Calculated properties

compound & symmetry & theory & remark & bulk modulus K [GPa] & experimental value \\
\hline
Cr3MoFe16Rh4 & P-43m & MACE-MPA-0 (machine-learned potential) & - & 185 & - \\
alpha-PbO2-type germanium dioxide & Pbcn & HISS & - & 297 & bulk modulus = 256 GPa (powder, diamond-anvil X-ray diffraction) \\
Sc$_4$SbTe$_3$ & I4/mmm & PBEsol & - & 70 & - \\
Al$_2$Pd$_5$ & C2/c & PBEsol & - & 174 & - \\
RuGeSi & P4/nmm & BLYP & - & 111 & - \\
Mn$_2$PbO$_6$ & P$\bar{3}$1m & CHGNet 0.3.0 (machine-learned potential) & not the ground state & 125 & - \\
Ti4WMn5 & P4/mmm & MACE-MPA-0 (machine-learned potential) & - & 196 & - \\
CuHf$_2$Ge$_2$ & C2/m & PBEsol & - & 151 & - \\